DFT (r2SCAN) gives MgYZn$_{2}$Al [I$\bar{4}$m2] (lattice parameters set to MgYZn$_{2}$In values) a density of states within about 0.2 eV of the Fermi level of 0.435 states/eV per atom. r2SCAN+D3(BJ) gives Rb4SeSO6 [P3m1] (remark: doubtful) a hole mass (harmonic mean over directions) of 4.932 m_e. DFT-PBEsol predicts that Ca2HFCl2 [P-4m2] has a static dielectric constant of 10.5. LDA (VWN) predicts that Zr$_{3}$Hf$_{2}$NbN$_{6}$ [P3m1] has a density of states within about 0.4 eV of the Fermi level of 0.345 states/eV per atom. SevenNet-0 (machine-learned potential) gives SrZnC2N4 [Cmcm] a bulk modulus of 60 GPa. rSCAN gives AlBAsSb [Pmm2] (uniaxial strain ε = +4.5% along [001]) a theoretical band gap of 0.00 eV. DFT (r2SCAN) predicts that InAl$_{2}$N$_{3}$ [I$\bar{4}$m2] has a volume of 12.0 Å³/atom. DFT-PBEsol predicts that GaP$_{2}$ [Pa$\bar{3}$] (lattice parameters set to SiP$_{2}$ values) has a resistivity at 300 K of 18.0 μΩ cm. PBEsol on HSE06 bands+SOC gives BaCa$_{2}$PBi [P4mm] an electron mobility at 300 K (mean over directions) of 187.0 cm²/(V s), an electron mobility at 300 K (in the basal plane) of 201.7 cm²/(V s), an electron mobility at 300 K (along c) of 157.5 cm²/(V s), a hole mobility at 300 K (mean over directions) of 21.79 cm²/(V s), a hole mobility at 300 K (in the basal plane) of 30.92 cm²/(V s) and a hole mobility at 300 K (along c) of 3.516 cm²/(V s). rMS-RPBEl predicts that LaAl$_{2}$B$_{2}$ [P$\bar{3}$m1] has a density of states within about 0.2 eV of the Fermi level of 0.482 states/eV per atom. hybrid DFT (HSE06) gives V$_{2}$BC [Amm2] a density of states within about 0.2 eV of the Fermi level of 0.362 states/eV per atom, a mean Fermi velocity of 5.345 10⁵ m/s, a shear modulus (Hill average) of 239.2 GPa, a Young's modulus (Hill average) of 580.1 GPa, a Poisson's ratio (Hill average) of 0.212 and a longitudinal speed of sound in a polycrystal of 10.30 km/s. PBEsol+DMFT gives IrNi$_{2}$Cu [P4/mmm] a largest lasting moment of a d shell in the paramagnet of 0.149 μB, a largest instantaneous moment of a d shell of 1.039 μB and a mass enhancement of the quasiparticles of 1.400. SG4 gives Ti$_{3}$As$_{4}$ [I$\bar{4}$3d] a density of states within about 0.4 eV of the Fermi level of 0.484 states/eV per atom. DFT-PBEsol gives RbI [P6$_{3}$/mmc] a theoretical band gap of 3.72 eV. As measured, RbI (rocksalt, Fm-3m) has a band gap of 6.1 eV. Stillinger-Weber (force field) predicts that Cd2Zn2S3Se [Cmm2] (+2.4% uniaxial strain along [010]) has a volume of 23.3 Å³/atom. DFT-PBEsol gives LaCr$_{2}$Si$_{2}$C [P4/mmm] (uniaxial strain ε = +0.5% along [001]) (remark: without LO-TO splitting) a highest zone-center phonon of 554 cm-1. mBEEF predicts that Mg$_{2}$Sc$_{6}$C [Fm$\bar{3}$m] has a formation energy of -0.23 eV/atom. DFT-PBEsol gives HfZrGe2O8 [I-4m2] a longitudinal speed of sound in a polycrystal of 7.103 km/s, a transverse speed of sound in a polycrystal of 3.676 km/s and an elastic Debye temperature of 540.2 K. DFT-PBEsol predicts that InPS$_{3}$Se [P1] (ε = +3% along [001], all other strain components zero) has a static dielectric constant of 9.9. DFT-PBEsol gives L12 Cu$_{3}$Pt an elastic constant C44 of 93.60 GPa, a Poisson's ratio (Hill average) of 0.361, a longitudinal speed of sound in a polycrystal of 4.680 km/s, a transverse speed of sound in a polycrystal of 2.184 km/s and an elastic Debye temperature of 317.3 K. hybrid DFT (HSE06) predicts that Pt$_{2}$CuGa [P4/mmm] has a lowest optical phonon at the zone centre (negative if imaginary) of 93.68 cm⁻¹. PET-OMat-S+D3(BJ) (machine-learned potential) predicts that β-InSe [P6$_{3}$/mmc] (uniaxial strain ε = -1% along [1$\bar{1}$00]) (remark: without LO-TO splitting) has a highest zone-center phonon of 223 cm-1. As measured, unstrained InSe (P63/mmc) has a highest zone-centre phonon of 227 cm⁻¹ (micro-Raman at room temperature). r2SCAN+SOC gives La$_{3}$YAl$_{8}$ [P3m1] a volume of 21.9 Å³/atom. hybrid DFT (HSE06) predicts that MgCdSTe [R3m] has a volume of 28.8 Å³/atom. DFT-PBEsol gives Y$_{3}$Au$_{2}$Ga [P4/mmm] (uniaxial strain ε = +1.5% along [100]) a lowest optical phonon at the zone centre (negative if imaginary) of 46.62 cm⁻¹. hybrid DFT (HSE06) gives LiS8 [C2] a theoretical band gap of 0.00 eV. DFT-PBEsol predicts that Li$_{2}$TlAlSe$_{4}$ [I$\bar{4}$] (-3% isotropic strain within the (001) plane) has a lowest optical phonon at the zone centre (negative if imaginary) of 50.52 cm⁻¹, a mean electronic relative permittivity of 6.867 and a long-wavelength refractive index (mean over directions) of 2.621. DFT-PBEsol predicts that InAl3P2Sb2 [R3m] has a hole mass (harmonic mean over directions) of 0.208 m_e, a shear modulus (Hill average) of 32.09 GPa, a Young's modulus (Hill average) of 82.15 GPa, an elastic constant C11 of 110.4 GPa and an elastic constant C12 of 39.87 GPa. DFT (r2SCAN) predicts that W$_{2}$B [I4/mcm] (+1.5% isotropic strain within the (110) plane) has a lattice constant a of 5.573 Å, a lattice constant c of 4.828 Å, a density of 16.77 g/cm³, a mean distance to the nearest neighbour of 2.389 Å, a shortest distance from B to its first shell of neighbours of 2.377 Å and a longest distance from B to its first shell of neighbours of 2.414 Å. Experimentally, unstrained W2B (I4/mcm) has a = 5.564, c = 4.74 Å (tabulated value quoted from Samsonov et al.). Experimentally, unstrained W2B (tetragonal, I4/mcm) has a density of 17.09 g/cm³ (theoretical (X-ray) density). mBJ gives CaZn$_{3}$O$_{4}$ [R$\bar{3}$m] a theoretical band gap of 3.50 eV. rev-vdW-DF2 gives WTa$_{2}$Pt [P4/mmm] a formation energy of -0.30 eV/atom. r2SCAN+D4 predicts that Mg$_{4}$ZnTe$_{5}$ [R3m] has a hole mass (harmonic mean over directions) of 0.423 m_e.